DFT results

In3P2Sb [F222, no. 22] was studied in vdW-DF-cx, where its volume equals 29.1 Å³ per atom.

Zn2InAl3O8 [Cm, no. 8] (ε_biax = -3% in the (010) plane) was studied in PBE, where its longest distance from Al to its first shell of neighbours equals 2.059 Å and its strain normal to the (010) plane equals 3.217 %.

Within GLLB-SC, KLi6BiO6 [R-3m, no. 166] (+1.5% axial strain along [1-100] at fixed cross-section) is found to have an electron effective mass of 0.67 electron masses.

sodium niobate [Amm2, no. 38] was studied in r2SCAN, where its formation energy equals -2.78 eV per atom. When NaNbO3 (orthorhombic perovskite, Pbcm) is measured, the formation enthalpy is -1299 kJ/mol (powder, 298 K, oxide melt solution calorimetry with thermochemical cycle).

Within PBEsol, an isolated sheet of MnFeI4 (remark: not the ground state) is found to have a calculated band gap of 0.00 eV.

Within SCAN, Pt4Ni2Ge3 [Amm2] (remark: doubtful: it includes the strain energy of another functional's geometry) is found to have a formation energy of -0.38 eV per atom.

Within LDA, 1T-tantalum disulfide [P-3m1, no. 164] is found to have a density of states within about 0.2 eV of the Fermi level of 0.473 states/eV per atom and a mean Fermi velocity of 5.537 10⁵ m/s.

Within PBE, nickel [Fm-3m, no. 225] is found to have a density of states within about 0.2 eV of the Fermi level of 1.696 states/eV per atom, a mean Fermi velocity of 2.794 10⁵ m/s, a spin polarisation near the Fermi level of -79.91 %, a shear modulus (Hill average) of 94.30 GPa, a Young's modulus (Hill average) of 243.7 GPa and an elastic constant C11 of 274.1 GPa. As measured, it has a shear modulus of 80 GPa, a Young's modulus of 200 GPa (annealed) and a C11 of 246.5 GPa (single crystal, 293 K, adiabatic).

BiNiO3 [R3c] (+0.5% biaxial strain in the (0001) plane) was studied in PBEsol, where its lattice constant a equals 5.452 Å, its lattice constant c equals 12.99 Å, its density equals 9.406 g/cm³, its mean distance to the nearest neighbour equals 2.027 Å, its shortest distance from Bi to its first shell of neighbours equals 2.371 Å and its longest distance from Bi to its first shell of neighbours equals 2.392 Å.

Within MACE-MPA-0 (machine-learned potential), HfCoGa5 [P4/mmm, no. 123] is found to have a volume of 16.0 Å³ per atom.

Within PBEsol, 19H-silicon carbide [P3m1, no. 156] (ε_biax = +1.5% in the (11-20) plane) is found to have a hole mass (harmonic mean over directions) of 0.720 m_e, an energy relative to the unstrained cell of 7.751 meV/atom and a mean in-plane stress, positive in tension of 7.912 GPa. Experiment gives unstrained SiC (α, hexagonal, P63mc) a hole mass of 1 m_e.

Within r2SCAN, NaBaSnBiO6 [F-43m] (remark: doubtful: it includes the strain energy of another functional's geometry) is found to have a formation energy of -1.83 eV per atom.